Calculated properties

Formula & Space group & System & Functional & Remark & Result & observed \\
\hline
(101) thallium gallium ditelluride surface & I4/mcm & 7.9 Å thick & HSE06@PBE & - & ionisation energy 5.02 eV & - \\
(001) LiAlSi surface & P4/nmm & 13.2 Å thick & DFT-PBEsol & - & electron work function 3.14 eV & - \\
(0001) 4H hexagonal metallic silver surface & - & 4.7 Å thick & DFT-PBEsol & - & D(E) averaged from about 0.2 eV below to about 0.2 eV above E$_{F}$ 0.294 states/eV per atom & - \\
(11$\bar{2}$0) rhombohedral elemental bismuth surface & R$\bar{3}$m & 11.3 Å thick & DFT (LDA) & doubtful & D(E) averaged from about 0.2 eV below to about 0.2 eV above E$_{F}$ 0.115 states/eV per atom & - \\
(11$\bar{2}$0) NiCu$_{3}$ surface & R$\bar{3}$m & 3.7 Å thick & DFT (LDA) & - & theoretical band gap 0.00 eV & bulk Cu0.75Ni0.25 (alloy, Fm-3m): band gap = 0 eV (metallic, no gap) \\
KMn$_{2}$As$_{2}$ & I4/mmm & Al atom occupying a Mn lattice site (Al$_{\mathrm{Mn}}$), sublattice concentration 1/10 & DFT (LDA) & doubtful & D(E) averaged from about 0.4 eV below to about 0.4 eV above E$_{F}$ 0.489 states/eV per atom; DOS spin polarization near E$_{F}$ 14.96 % & - \\
Sr$_{2}$ZnBi$_{2}$ & Ibam & La atom occupying a Sr lattice site (La$_{\mathrm{Sr}}$), 25% La substitution & DFT (LDA) & doubtful & D(E) averaged from about 0.4 eV below to about 0.4 eV above E$_{F}$ 0.300 states/eV per atom & - \\
yttrium(III) nitride & - & thin film exposing the (001) face, slab thickness of about 7 Å & DFT (LDA) & - & theoretical band gap 0.16 eV & - \\
(11$\bar{2}$0) MgPb surface & R$\bar{3}$m & 5.3 Å thick & DFT-PBEsol & - & electron work function 3.78 eV & - \\
InGaSe$_{2}$ & R3m & freestanding sheet, 3-layer stack & PBE+D3(BJ) & - & mean distance to the closest neighbouring atom 2.572 angstrom; separation of the outermost nuclei along the surface normal 21.44 angstrom; mean interlayer spacing ⟨d⟩ 8.160 angstrom & - \\
(001) B20 manganese silicide surface & P2$_{1}$3 & 4.5 Å thick & DFT-PBE & - & total magnetic moment per atom 1.11 μ_B/atom & - \\
VF4 & P21/c & sheet, 1 layer & DFT (LDA) & - & electron affinity (EA) 7.33 eV & - \\
SiC & Cm & B substituting for Si (site 3 of 4), 1 in 16 & DFT-r2SCAN & - & substitution energy E$_{sub}$ 1.91 eV & - \\
germanium(II) sulfide & - & freestanding sheet & DFT-PBE & - & ionisation energy 5.12 eV & - \\
(11$\bar{2}$0) MgZnO$_{2}$ surface & P3m1 & 8.2 Å thick & HSE06@PBE & - & theoretical lowest direct band-gap energy E$_{dir}$ 3.899 eV & MgZnO2 (alloy, P63mc): band gap = 4.5 eV (film) \\
α-GeSe & Pnma & sheet, 2 layers & HSE06@PBE & - & electron affinity (EA) 3.33 eV & GeSe (Pnma): electron affinity = 4.27 eV (ionisation energy less the band gap) \\